DFT results

According to r²SCAN, TiTa3C4 in Pm-3m has a vF (rms) of 8.68 10⁵ m/s, a ħω_p,a of 7.21 eV, an intraband plasma frequency for b-axis polarisation of 7.21 eV and a c-axis plasma energy ħω_p of 7.21 eV. At the HSE06 with spin-orbit coupling where it matters, at 300 K level, alpha-As2Se3 (carriers: electrons) shows a density of states effective mass for electrons mde with the HSE06 hybrid functional of 2.87 m₀. At the r²SCAN level, Ca2InO(OH)3 in P21/m shows a D_calc of 3.30 g cm⁻³ and a cohesive energy (E_coh) of 4.42 eV per atom. According to r2SCANh, Sr3W2O9 in C2/c (remark: without LO-TO splitting) has a maximum zone-center phonon frequency (no LO-TO splitting) of 914 cm^-1. At the B3LYP level, GeO2 in I4/m shows a heat of formation of -1.6 eV per atom. Measurements on GeO2 (phase not stated) find a formation enthalpy of -539.2 kJ/mol, or -1.863 eV/atom. According to r2SCAN with the coupling to phonons, Sc5CN4 in I4/m has a Sommerfeld constant from r2SCAN with any spin-orbit coupling correction included of 8.14 mJ/(mol K²). According to r2SCAN, without spin-orbit coupling, at 300 K, PbZr2SnSe6 in R-3 has a m*_DOS,e of 4.60 m₀ and a m*_DOS,h of 3.31 m₀. At the r2SCAN+rVV10 level, Cd6InSb4I3 in I-4m2 shows a heat of formation of -0.3 eV per atom. At the r²SCAN level, the (421) face of LiCo3Ni4Si14 in C2/m (non-spin-polarized) shows a work function φ of 4.5 eV. According to r2SCAN+rVV10, Cu2Be13Te14 in Pm has a V/N of 22 Å^3/atom. According to Boltzmann equation in PET-OMat, on a structure that the potential relaxed and DFT didn't, CsRbIr2Ta2O12 in Imm2 (temperature: 300) (remark: without scattering by spins) has a κ_lat along the b axis at 300 K from the phonon Boltzmann equation with a machine-learned potential of 1.13 W/(m K) and a c-axis lattice thermal conductivity at 300 K from the Boltzmann transport equation with a machine-learned potential of 1.07 W/(m K). According to r2SCAN+U, Bi2FeGaO6 in Pc has a V/N of 12 Å^3/atom. At the HSE level, CdGaAsS in Pmm2 shows a V/N of 24 Å^3/atom. At the r²SCAN level, the (110) face of AlTiNbO6 in P4_2nm shows an E_surf of 1.1 J/m^2. According to r2SCAN+rVV10, GeAs2Te2 in R-3m has a V/N of 25 Å^3/atom. At the r2SCAN+rVV10 level, realgar (As4S4) shows a V/N of 25 Å^3/atom. Experimentally, As4S4 (P21/c) has a volume of 25.13 Å³/atom (293 K, diffraction). According to r2SCAN+rVV10, the (011) face of NaAgIn2Se4 in P2/c has an E_surf of 0.5 J/m^2. According to GGA-PBEsol, SrPd2Al2 in I4/mmm has a magnetic moment per atom of 0.0 μB per atom. At the r2SCAN+U level, NiMn(CO3)2 in R-3 (temperature: 300) (remark: without scattering by spins) shows a largest eigenvalue of κ_lat (r2SCAN+U, phonon BTE, T = 300 K) of 9.15 W/(m K), an average lattice thermal conductivity of the isotopically pure crystal at 300 K (BTE, r2SCAN+U) of 8.82 W/(m K), a κph,a (300 K, r2SCAN+U BTE) of 9.15 W/(m K), a r2SCAN+U phonon thermal conductivity in the b direction at 300 K from the Boltzmann transport equation of 9.15 W/(m K) and a phonon thermal conductivity in the c direction at 300 K from the BTE with r2SCAN+U force constants of 7.96 W/(m K). According to r²SCAN, ErCoB4 in Cmmm has a heat of formation of -0.6 eV per atom. At the linear response in r2SCAN level, ε-FeSi-type NiSi shows an electron-phonon coupling parameter λel-ph of 0.24. At the r2SCAN+rVV10 level, TaSe5 in Cmcm shows a magnetic moment per atom of 0.0 μB per atom. According to HSE, Cu2GeO3 in Cmc21 has a V/N of 20 Å^3/atom. At the r²SCAN level, the (101) surface of Sr4TiMo3O12 in P4/mmm shows an E_surf of 1.4 J/m^2.